Simulation summary

HSE12 predicts that In4Al3P6As in R3m has a calculated E$_{g}$^dir of 2.206 eV and a hole conductivity effective mass (directional harmonic mean) of 0.303 m_e.
HSE06 gives Sb$_{2}$B$_{3}$P$_{4}$As in R3m a formation energy of 0.11 eV atom⁻¹.
r2SCAN predicts that MgSe2 in R-3m (+3.6% biaxial strain in the (0001) plane, other dimensions held) (remark: without LO-TO splitting) has a top zone-centre optical mode of 272 cm-1.
PET-OMat-S (machine-learned potential) predicts that Zn$_{2}$PtSr in R$\bar{3}$m has an elastic stiffness constant C$_{44}$ of 17.16 GPa, a ν$_{H}$ of 0.340, an isotropic aggregate V$_{P}$ of 3.356 km/s, a transverse sound velocity v$_{t}$ of the polycrystalline aggregate of 1.653 km/s and an elastic Debye temperature θ$_{D}$ of 195.6 K.
PBEsol predicts that Al$_{2}$BeTeSe$_{3}$ in P1 has an electron effective mass of 0.34 m_e.
r²SCAN+D3(BJ) predicts that BiIn$_{2}$SbSe$_{4}$Te$_{2}$ in Cm has an average volume per atom of 28.6 A^3/atom.
TM gives ScTlF$_{6}$ in R$\bar{3}$ (+3.6% uniaxial strain along [0001], other dimensions held) a strain energy of 2.377 meV per atom and a σ$_{uniaxial}$ (tensile > 0) of 2.632 GPa.
r2SCAN gives Ca3AsF3 in P21/m a softest optical mode frequency at q = 0 (negative if unstable) of -104.2 cm-1.
PBEsol predicts that MoPt in Pmma has a formation energy of -0.36 eV atom⁻¹.
PBEsol gives AlPdAgZr in F$\bar{4}$3m a formation energy of -0.53 eV atom⁻¹.
Measurements on unstrained TiSe2 (P-3m1) find a volume of 21.60 Å³/atom (diffraction). vdW-DF3-opt1 gives 1T-titanium(IV) selenide (-2.4% uniaxial strain along [1-100]) an average volume per atom of 20.7 A^3/atom.
LDA gives GeSi$_{10}$C in P3m1 a softest optical mode frequency at q = 0 (negative if unstable) of 67.24 cm-1.
MACE-MPA-0 (machine-learned potential) gives ZnMg$_{3}$S$_{3}$Se in P3m1 a softest optical mode frequency at q = 0 (negative if unstable) of 49.94 cm-1.
r2SCAN gives RuTa$_{2}$ in P$\bar{3}$m1 a ρλ along the c-axis of 13.14 10⁻¹⁶ Ω m².
r²SCAN+D3(BJ)-ATM predicts that ZnSc2SeS3 in Cm has a one-third of the trace of the high-frequency dielectric tensor of 5.144 and a polarization-averaged long-wavelength refractive index of 2.268.
r2SCAN predicts that BiAgLi$_{2}$Br$_{6}$ in R3 (+2% biaxial strain in the (0001) plane) has a lattice strain perpendicular to the (0001) planes of -1.839 %.
r2SCAN predicts that Ru$_{2}$LaZnGe$_{2}$ in P4mm has a ρ$_{calc}$ of 7.876 g/cm^3, a mean NN distance of 2.581 Å, a cell parameter a of 4.281 Å, a unit cell dimension c of 6.346 Å and an average nearest-neighbor distance at the 10-coordinate Zn site of 2.972 Å.
r2SCAN predicts that WTi5 in R32 has a softest optical mode frequency at q = 0 (negative if unstable) of 73.57 cm-1.
MACE-MPA-0 (machine-learned potential) gives BaPbPtO3 in C2/m a Hill shear modulus of 30.12 GPa, a polycrystalline Young's modulus (Hill) of 78.93 GPa, a Γ-point frequency of the computational cell's topmost phonon branch of 489.3 cm-1, a ν$_{H}$ of 0.310, an isotropic aggregate V$_{P}$ of 3.443 km/s and a transverse sound velocity v$_{t}$ of the polycrystalline aggregate of 1.805 km/s.
SCAN+rVV10 gives ordered Ta$_{0.5}$Nb$_{0.5}$ in P2$_{1}$/m an average volume per atom of 17.6 A^3/atom.
r2SCAN predicts that TiZnSb in P4/nmm has an average volume per atom of 19.3 A^3/atom.
optB86b-vdW gives In$_{2}$ScYN$_{4}$ in P4/mmm an average volume per atom of 13.0 A^3/atom.
SevenNet-l3i5 (machine-learned potential) gives AlZnNO in Pca2$_{1}$ a Hill shear modulus of 72.68 GPa, a polycrystalline Young's modulus (Hill) of 189.0 GPa, a ν$_{H}$ of 0.300, an isotropic aggregate V$_{P}$ of 7.570 km/s, a transverse sound velocity v$_{t}$ of the polycrystalline aggregate of 4.043 km/s and an elastic Debye temperature θ$_{D}$ of 597.0 K.
MACE-MPA-0 (machine-learned potential) predicts that Hg$_{4}$Mg$_{3}$S$_{5}$Se$_{2}$ in R3m has a Hill shear modulus of 16.36 GPa, a polycrystalline Young's modulus (Hill) of 44.07 GPa, an elastic stiffness constant C$_{11}$ of 71.71 GPa, an elastic stiffness constant C$_{12}$ of 40.77 GPa, an elastic stiffness constant C$_{13}$ of 31.51 GPa and an elastic stiffness constant C$_{33}$ of 80.40 GPa.
rev-vdW-DF2 gives Ga$_{2}$InTe$_{2}$Se in Cm (remark: doubtful: it includes the strain energy of another functional's geometry) a formation energy of -0.37 eV atom⁻¹.
mBEEF gives Mo$_{2}$P$_{3}$ in P$\bar{6}$m2 a formation energy of -0.49 eV atom⁻¹.
PBEsol gives LiPd2Au9 in P-3m1 a formation energy of -0.18 eV atom⁻¹.
PBEsol gives GaMg$_{2}$AuO$_{4}$ in I$\bar{4}$2m (remark: without LO-TO splitting) a top zone-centre optical mode of 627 cm-1.
r2SCAN gives NiInO$_{2}$ in C2/m a net magnetization of 0.26 μB per atom.
optB86b-vdW gives AgMgSe$_{2}$O$_{6}$ in C2/m (+2.4% uniaxial strain along [100]) a DOS within ~0.2 eV of E$_{F}$ of 0.240 states/eV per atom.
PBEsol predicts that ZnCo$_{4}$Ti$_{3}$ in R$\bar{3}$m has a DOS within ~0.2 eV of E$_{F}$ of 0.661 states/eV per atom, a near-E$_{F}$ spin polarization of 39.16 %, a Hill shear modulus of 71.99 GPa, a polycrystalline Young's modulus (Hill) of 191.5 GPa, an elastic stiffness constant C$_{11}$ of 298.4 GPa and an elastic stiffness constant C$_{12}$ of 141.3 GPa.
HSE06 gives ordered In$_{0.5}$Ga$_{0.5}$As in I$\bar{4}$2d an average volume per atom of 25.6 A^3/atom.